Simulation summary

With r2SCAN, we obtain for zirconium niobium nitride (ZrNb2N) [P4/nmm, #129] an electronic density of states near the Fermi level (within about 0.4 eV) of 0.751 states/eV per atom.

Calculations on Ta3Ru [Cmcm] with optB86b-vdW yield an electronic density of states near the Fermi level (within about 0.4 eV) of 0.589 states/eV per atom.

With TPSS, we obtain for VB (vanadium monoboride) [Pnma, #62] an electronic density of states near the Fermi level (within about 0.4 eV) of 0.299 states/eV per atom.

With PBEsol, we obtain for copper scandium aluminum oxide (Cu2ScAlO4) [R-3m, #166] (2/2 superlattice) a formation energy from the elements of -2.23 eV atom⁻¹.

With r2SCAN, we obtain for L12 Co3V a lattice parameter a of 3.477 angstrom, a mass density of 8.996 g/cm³, a nearest-neighbor distance averaged over all atoms of 2.459 angstrom and an average distance between Co and its 12 nearest neighbours of 2.459 angstrom. In the lab, it shows a = 3.562 Å (polycrystal, X-ray diffraction).

With MVS, we obtain for MnCo2Al2Ga2 [P4mm] (1 + 1 superlattice) a magnetization M of 0.45 Bohr magnetons per atom.

With LAK, we obtain for cobalt vanadium selenide (CoVSe3) [P2_1/m, #11] an electronic density of states near the Fermi level (within about 0.4 eV) of 0.506 states/eV per atom.

With PET-OMat-S (machine-learned potential), we obtain for hafnium cobalt nickel silicide (HfCoNiSi3) [R3m, #160] a formation energy from the elements of -0.51 eV atom⁻¹.

Calculations on intermetallic AuSn2 [Fm-3m, #225] with r2SCAN yield an electronic density of states near the Fermi level (within about 0.4 eV) of 0.467 states/eV per atom.

Calculations on intermetallic Ca4NiCo3 [Pmm2, #25] with PBEsol yield a lattice parameter a of 3.938 angstrom, a unit cell dimension b of 4.288 angstrom, a length of lattice vector c of 10.04 angstrom, a mass density of 3.876 g/cm³, a nearest-neighbor distance averaged over all atoms of 2.513 angstrom and an average distance between Ca and its 7 nearest neighbours of 3.021 angstrom.

With PBEsol, we obtain for Hf4Zr3Ti3Rh2 [R-3m] (2 + 2 superlattice) an electronic density of states near the Fermi level (within about 0.4 eV) of 1.145 states/eV per atom.

With r2SCAN, we obtain for intermetallic Zr3Cu2In [P4/mmm, #123] a formation energy from the elements of -0.21 eV atom⁻¹.